Simulation summary

With hybrid DFT (HSE06), we obtain for the C54 Al₂Ru (010) surface (10.0 Å thick layer) a theoretical band gap Eg of 0.00 eV. As measured, bulk Al2Ru (Fddd) has a band gap of 0.3 eV (polycrystal, 95% dense, Arrhenius fit of resistivity above 500 K).

Calculations on the CoV₈ (110) surface (I4/mmm, tetragonal) (6.2 Å thick layer) with DFT (LDA) (remark: doubtful: it includes the strain energy of another functional's geometry) yield a surface energy σ of 3.23 J m-2.

With PET-OMAD-S (machine-learned potential), we obtain for a neutral Pt vacancy (next to 6 Pt and 6 Rh) in Rh3Pt5 (C2) (32-atom cell, Pt-rich) an E_form of 1.47 eV.

With hybrid DFT (HSE06), we obtain for a (112̄0)-cut slab of BeRb₄P₂ (thickness t ≈ 9 Å (ordered-cell indices)) a theoretical direct band gap of 0.783 eV.

With DFT (r2SCAN), we obtain for a neutral C vacancy in TiCrC (R3m) (36-atom cell) a DOS within ~0.4 eV of EF of 0.776 states/eV per atom.

Calculations on the AlPd₂Pt (101) surface (I4/mcm, tetragonal) (6.7 Å thick layer) with r²SCAN+SOC yield a DOS within ~0.2 eV of EF of 0.622 states/eV per atom.

With hybrid DFT (HSE06), we obtain for the VB (001) surface (Pnma, orthorhombic) (8.5 Å thick layer) a theoretical band gap Eg of 0.00 eV. When bulk VB (Cmcm) is measured, the band gap is 0 eV (metallic, no gap).

With WC, we obtain for the (010) surface of HfZr2Rh2NiAl3 (Amm2) (12.1 Å film) a DOS within ~0.2 eV of EF of 0.764 states/eV per atom.